Calculated properties

CaCu3Si2 (C2/m, No. 12) was studied in DFT (r2SCAN), where its colour CIELAB (L*) equals 76, its colour CIELAB (a*) equals 7, its colour CIELAB (b*) equals 11 and its colour CIELAB (C*) equals 13. Sc6Ge2SbTe3 (C2/m, No. 12) was studied in DFT (r2SCAN), where its electrons per atom (filled shells, Sc 3d) equals 1.8, its band centre from the Fermi level (filled shells, Sc 3d) equals -2.52 eV, its electrons per atom (filled shells, Ge 4s) equals 1.5, its band centre from the Fermi level (filled shells, Ge 4s) equals -8.49 eV, its electrons per atom (filled shells, Ge 4p) equals 3.5 and its band centre from the Fermi level (filled shells, Ge 4p) equals -2.05 eV. Sr2Pd4In5 (Fmmm, No. 69) was studied in DFT (r2SCAN), where its mean Bader charge (Sr) equals 1.42 e, its mean Bader charge (Pd) equals -0.85 e and its mean Bader charge (In) equals 0.11 e. Within r2SCAN+rVV10, Sr2Ca2Bi2O (I4/mmm, No. 139) is found to have a bulk modulus of 47 GPa. Within DFT (r2SCAN), HfIn2 (Cmcm, No. 63) is found to have a plasma frequency of 4.08 eV, a rms Fermi velocity of 4.94 ×10⁵ m/s, a resistivity times mean free path of 16.1 ×10⁻¹⁶ Ω m², a lowest plasma frequency of 3.60 eV, a highest plasma frequency of 4.67 eV and a resistivity times mean free path along best axis of 11.3 ×10⁻¹⁶ Ω m². ScTaRh2 (P4/mmm, No. 123) was studied in DFT (r2SCAN), where its reflectance (450 nm) equals 45 %, its reflectance (550 nm) equals 51 %, its reflectance (633 nm) equals 53 % and its reflectance (650 nm) equals 53 %. SrTeS3 (Pnma, No. 62) was studied in hybrid DFT (HSE06), where its calculated least direct gap equals 2.89 eV, its calculated band gap with spin-orbit coupling equals 2.44 eV and its calculated least direct gap with spin-orbit coupling equals 2.80 eV. Within GW (G₀W₀@r2SCAN), Ca2MnSbO6 (P21/m, No. 11) is found to have a calculated least direct gap of 2.12 eV, a calculated band gap with spin-orbit coupling of 1.87 eV, a quasiparticle weight at valence top of 0.73 and a quasiparticle weight at conduction bottom of 0.70. Within r2SCAN+rVV10, CsICl2 (cesium dichloroiodide) (R-3m, No. 166) is found to have an energy above hull of 0.0 meV/atom, a cohesive energy of 2.60 eV/atom, a density of 4.01 g/cm³ and a formation energy with spin-orbit coupling of -1.388 eV/atom. As measured, it has a density of 3.86 g/cm³ and a formation enthalpy of -511 kJ/mol (powder, reaction calorimetry with aqueous silver nitrate). Within DFT (r2SCAN), Y6As3P2Te (C2/m, No. 12) is found to have a resistivity times mean free path along worst axis of 49.0 ×10⁻¹⁶ Ω m². La3Au3Bi4 (I-43d) was studied in r2SCAN+rVV10, where its energy of formation equals -0.95 eV per atom. Hf2TiTaN (P4/mmm, No. 123) was studied in DFT (r2SCAN), where its volume equals 16.4 Å³ per atom. Within DFT (r2SCAN), TiCrRh6 (P4/mmm, No. 123) is found to have a shear modulus of 142 GPa, a Young's modulus of 356 GPa, a Poisson ratio of 0.26, a density of 10.8 g/cm³, a hydrostatic bulk modulus of 244 GPa and a universal anisotropy index of 0.44. C12H14BiBr5N2 (P21/c, No. 14) was studied in r2SCAN shifted to the HSE06 gap + spin-orbit coupling, where its refractive index at 589 nm (nearly perpendicular to the ab plane) equals 2.06, its refractive index at 589 nm (along b) equals 2.29 and its refractive index at 589 nm (at 7° from a) equals 3.08. Within DFT (r2SCAN), La3Cu2Sn3 (Cmcm, No. 63) is found to have a mean Bader charge (La) of 1.32 e, a mean Bader charge (Cu) of -0.50 e and a mean Bader charge (Sn) of -0.98 e. W2O3(PO4)2 (Pnnm) was studied in DFT (r2SCAN), where its electron mass (along c) equals 1.5 m_e, its electron mass (along a) equals 10 m_e and its electron mass (along b) equals 16 m_e.